DFT results

Ni₂O₈SrV₂ (R-3, #148), neutral vanadium-on-strontium antisite defect, cell size N_atoms = 52 / r2SCAN / calculated widest gap near the Fermi level: 0.960 eV / calculated gap between filled and empty levels: 0.906 eV
post-perovskite MgGeO3 (Cmcm), Ta substituting for Mg, 1 in 6 / HSE06 (remark: doubtful: a hybrid seldom loses a moment, so this one has probably kept a false state from its start) / calculated widest gap near the Fermi level: 1.471 eV / calculated gap between filled and empty levels: 0.000 eV / net spin moment of the cell: 0.000 μB / largest spin moment on one atom: 0.000 μB [measured: undoped MgGeO3 (Pbca): optical gap = 5.68 eV (polycrystal, 295 K, diffuse reflectance)]
Bi₄Sb₂Se₄Te₅ (P1, #1) / HSE12 / calculated widest gap near the Fermi level: 0.765 eV / calculated gap between filled and empty levels: 0.765 eV
ordered Cd₀.₅Zn₀.₅O (P-4m2, #115), neutral cadmium-on-zinc antisite defect, cell size N_atoms = 32 / HSE06 / calculated widest gap near the Fermi level: 1.385 eV / calculated gap between filled and empty levels: 1.385 eV
AgCd₂GaSe₄ (Cm, #8), neutral silver-site vacancy, cell size N_atoms = 32 / r²SCAN+D3(BJ) / calculated widest gap near the Fermi level: 0.450 eV / calculated gap between filled and empty levels: 0.000 eV [measured: undoped AgCd2GaSe4 (phase not stated): band gap = 1.7 eV (293 K, approximate value)]
CsFH (C2/m, #12), barium atom occupying a cesium lattice site, on 1 of 8 sublattice sites / HSE06 / calculated widest gap near the Fermi level: 5.766 eV / calculated gap between filled and empty levels: 0.000 eV
Cu₂Se₂Sr (P-3m1, #164), neutral strontium-site vacancy, cell size N_atoms = 45 / PBEsol+D3(BJ) / calculated widest gap near the Fermi level: 0.470 eV / calculated gap between filled and empty levels: 0.000 eV
Ba₄GaO₈Ta (Cmmm, #65), rubidium atom occupying a barium lattice site (site 1 of 2), 25% Rb doping / HSE06 / calculated widest gap near the Fermi level: 3.225 eV / calculated gap between filled and empty levels: 1.241 eV / net spin moment of the cell: 1 μB / largest spin moment on one atom: 0.845 μB
BiSiTe₃, neutral tellurium-on-bismuth antisite defect in a sheet, cell size N_atoms = 30 / r²SCAN+D4 / calculated widest gap near the Fermi level: 1.147 eV / calculated gap between filled and empty levels: 0.000 eV
CdS₂Te₂Zn₃ (P3m1, #156) / DD-RSH-CAM / calculated widest gap near the Fermi level: 1.662 eV / calculated gap between filled and empty levels: 1.662 eV
WSTe (P1) / HSE06 / calculated widest gap near the Fermi level: 0.898 eV / calculated gap between filled and empty levels: 0.898 eV
C₃Mg₂ (Pnnm, #58) / r2SCAN / calculated widest gap near the Fermi level: 1.982 eV / calculated gap between filled and empty levels: 1.982 eV
HfTiSnS6 (P3m1), neutral Sn-on-Ti antisite, 36-atom cell / DD-RSH-CAM / calculated widest gap near the Fermi level: 0.672 eV / calculated gap between filled and empty levels: 0.672 eV
cinnabar-type HgSe (P3₂21, #154) / HSE06+D3(BJ) / calculated widest gap near the Fermi level: 1.536 eV / calculated gap between filled and empty levels: 1.536 eV [measured: HgSe (F-43m): band gap = 0.0 eV (zero-gap material)]
NiAs-type MgTe (P6₃/mmc, #194), tantalum atom occupying a magnesium lattice site, on 1 of 36 sublattice sites / r2SCAN / calculated widest gap near the Fermi level: 0.701 eV / calculated gap between filled and empty levels: 0.297 eV [measured: undoped MgTe (phase not stated): band gap = 3.5 eV (approximate value)]
CaF₈Zn₃ (Cm, #8), neutral native fluorine interstitial, cell size N_atoms = 36 / DD-r²SCANH / calculated widest gap near the Fermi level: 7.472 eV / calculated gap between filled and empty levels: 2.019 eV / net spin moment of the cell: 1 μB / largest spin moment on one atom: 0.643 μB
Pb₂Se₅Sn₄Te (P3m1, #156), neutral native lead interstitial, cell size N_atoms = 36 / HSE06 (remark: doubtful: a label or description may not fit the structure that was computed) / calculated widest gap near the Fermi level: 0.228 eV / calculated gap between filled and empty levels: 0.000 eV
stannite-type CdCu₂GeTe₄ / HSE06 / calculated widest gap near the Fermi level: 0.758 eV / calculated gap between filled and empty levels: 0.758 eV
SrCa2N2 (P-3m1), P substituting for N, 1 in 12 / GW (G0W0@r²SCAN) / calculated widest gap near the Fermi level: 2.444 eV / calculated gap between filled and empty levels: 2.444 eV
Ca₂O₄Sn (Pbam, #55) / HSE06 / calculated widest gap near the Fermi level: 4.505 eV / calculated gap between filled and empty levels: 4.505 eV [measured: band gap = 5.05 eV]
Cd₃O₈Sn₂Zn (Imm2, #44), aluminum atom occupying a tin lattice site, on 1 of 4 sublattice sites / r2SCAN (remark: doubtful) / calculated widest gap near the Fermi level: 1.054 eV
RbZn4P3 (R-3m) / GAM / calculated widest gap near the Fermi level: 0.774 eV / calculated gap between filled and empty levels: 0.774 eV
RuSeTe (P2₁/c, #14), bismuth atom occupying a tellurium lattice site, on 1 of 8 sublattice sites / r2SCAN / calculated widest gap near the Fermi level: 0.357 eV / calculated gap between filled and empty levels: 0.000 eV
wurtzite-stannite Cu₂HgSe₄Si, antimony atom occupying a mercury lattice site, on 1 of 4 sublattice sites / r2SCAN / calculated widest gap near the Fermi level: 0.515 eV / calculated gap between filled and empty levels: 0.000 eV
Ac₃IO₄ (P4/mmm, #123) / HSE06 / calculated widest gap near the Fermi level: 3.976 eV / calculated gap between filled and empty levels: 3.976 eV
Li2Ti3O7 (P21/m) / DD-r²SCANH / calculated widest gap near the Fermi level: 5.582 eV / calculated gap between filled and empty levels: 5.582 eV
K3Ni2F7 (I4/mmm), Cs substituting for K (9-fold site), 1 in 6 / HSE06 (remark: not the ground state) / calculated widest gap near the Fermi level: 5.328 eV / calculated gap between filled and empty levels: 5.328 eV / net spin moment of the cell: 8 μB / largest spin moment on one atom: 1.812 μB
geikielite (MgO₃Ti) / HSE06 / calculated widest gap near the Fermi level: 5.253 eV / calculated gap between filled and empty levels: 5.253 eV [measured: band gap = 3.7 eV (298 K)]
α-CN₂Sr / HSE06 / calculated widest gap near the Fermi level: 4.802 eV / calculated gap between filled and empty levels: 4.802 eV
MgO₆Zn₅ (P-4m2, #115), nickel atom occupying a zinc lattice site (site 1 of 3), on 1 of 20 sublattice sites / DD-RSH-CAM / calculated widest gap near the Fermi level: 4.131 eV / calculated gap between filled and empty levels: 4.131 eV / net spin moment of the cell: 2 μB / largest spin moment on one atom: 1.839 μB
Rb2CrF5 (P4/mmm) / HSE06 / calculated widest gap near the Fermi level: 5.139 eV / calculated gap between filled and empty levels: 5.139 eV / largest spin moment on one atom: 2.561 μB
In2Ga2SSe3 (Pm), neutral Se-on-S antisite (next to 3 Ga), 32-atom cell / LDA / calculated widest gap near the Fermi level: 0.488 eV / calculated gap between filled and empty levels: 0.488 eV